Calculated properties

compound; symmetry; system; method; remark; result; experiment
Ga2B4N3P3; P3m1, trigonal; -; GAM; -; formation energy 0.05 eV per atom; -
C6NH6Br3; P21/m, monoclinic; -; rev-vdW-DF2; -; V/N 13.8 Å3/atom; volume = 14.00 Å³/atom (133 K, diffraction)
H4Pb2CuO4Br2; P4mm; on the lattice of H4Pb2CuO4Cl2; PBEsol; -; net magnetic moment μ 0.08 μB/atom; -
NaBrF2; R-3m, rhombohedral; -; r2SCAN; doubtful: two programs disagree under PBEsol; "refractive index n (λ = 193 nm) 2.562; extinction coefficient k at 193 nm 1.733"; -